First-principles data

Compound  Symmetry  Case  Theory  Remark  Result  experiment
ordered Mg0.5Cd0.5Se  P3m1, trigonal  on the lattice of MgZnSe2  GGA-PBE  -  electron effective mass 0.14 m_e  -
TiTaMoAl  P4mm, tetragonal  -  LDA+SOC  doubtful: it includes the strain energy of another functional's geometry  formation energy -0.28 eV/atom  -
PbCdSe2  R-3m  -  GGA-PBEsol  -  formation energy -0.50 eV/atom  -
boron nitride (BN)  F-43m, cubic  -  GGA-PBEsol  without LO-TO splitting  highest zone-center phonon 1049 cm-1  highest zone-centre phonon = 1056 cm⁻¹ (zinc blende (cubic), Raman scattering)